crystal & space group & theory & result & lab value \\
\hline
flinkite (Mn$_3$(AsO$_4$)(OH)$_4$) & - & r2SCAN+U & volume 10 A^3/atom & volume = 10.31 Å³/atom (293 K, diffraction) \\
Zn$_2$Au$_2$O$_3$ & C2/c, #15 & r²SCAN & volume 14 A^3/atom & - \\
SrFeAlGe2 & P3m1 & r²SCAN & volume 22 A^3/atom & - \\
AgPdF3 & R-3c & r²SCAN & max. atomic moment 1.30 μB; saturation magnetic polarisation J$_s$ 0.00 T; energy by which FM order is favored over the best competing order -181 meV per magnetic atom & - \\